Compound & Symmetry & Case & Theory & Remark & Result & measured \\
\hline
W2STeSe2 & Cm & - & r2SCAN+rVV10 & - & volume per atom 21.2 Å³ per atom & - \\
ZnSnBi2 & I-42d & +0.75% uniaxial strain along [001] & LDA & - & electronic density of states near the Fermi level (within about 0.2 eV) 0.117 states/eV per atom; energy difference ΔE with respect to the unstrained lattice 0.204 meV/atom; σ_uniaxial (tensile > 0) 0.283 GPa & - \\
indium gallium aluminum nitride (In2Ga2AlN5) & R3m & - & PET-OMat-S (machine-learned potential) & - & single-crystal elastic constant C44 69.38 GPa; isotropic Poisson ratio (VRH) 0.266; HV (empirical estimate) 12.21 GPa; vL (polycrystal) 6.575 km s⁻¹; polycrystalline transverse sound velocity 3.715 km s⁻¹; elastic-constant Debye temperature TD 520.4 K & - \\
intermetallic Ta6Zn2GaAl3 & C2 & - & r2SCAN & - & formation energy -0.20 eV atom⁻¹ & - \\
intermetallic NbIrPb & F-43m & - & WC & - & calculated VBM–CBM gap 0.72 eV & - \\
SrCuH3 & Cmc21 & at 5 GPa & HSE06 & - & calculated VBM–CBM gap 2.18 eV & - \\
barium oxide (BaO3) & Aea2 & - & PBEsol & - & formation energy -1.48 eV atom⁻¹ & - \\
zinc lead bismuth arsenide (Zn2Pb2Bi3As) & C2 & - & LDA & - & formation energy 0.10 eV atom⁻¹ & - \\
lithium magnesium zinc antimonide (Li2MgZnSb2) & P-4m2 & - & HSE06 & - & min. optical phonon freq. at Γ (imag. as negative) 69.51 cm^-1 & - \\
manganese cobalt germanide (Mn2CoGe) & F-43m & +1.5% uniaxial strain along [001], other dimensions held & PBEsol+SOC & - & magnetic moment per atom 1.68 μB/atom & unstrained Mn2CoGe (F-43m): saturation moment per atom = 0.7475 μB (polycrystal, 5 K, SQUID) \\
lead sulfide (PbS2) & I4/mcm & +2.4% uniaxial strain along [100] & LDA & - & volume per atom 22.2 Å³ per atom & - \\
CdGaAsS & R3m & - & HISS & - & volume per atom 23.6 Å³ per atom & - \\
ordered HgSe0.4Te0.6 & R3m & +1.5% uniaxial strain along [1-100] & SevenNet-l3i5 (machine-learned potential) & without LO-TO splitting & top zone-centre optical mode 156 cm^-1 & - \\
Pb4MgS3Se2 & I4mm & - & PET-OMat-S (machine-learned potential) & - & volume per atom 26.8 Å³ per atom & - \\
wurtzite ZnS & P63mc & +2.4% uniaxial strain along [11-20] & M06-SX & - & calculated VBM–CBM gap 3.49 eV & unstrained ZnS (2H, P63mc): band gap = 3.91 eV (2 K, gap at Gamma) \\
magnesium mercury zinc telluride (MgHg2ZnTe4) & P3m1 & +2.25% shear strain between [11-20] and [0001] & evGW0@r2SCAN & - & calculated VBM–CBM gap 0.88 eV & - \\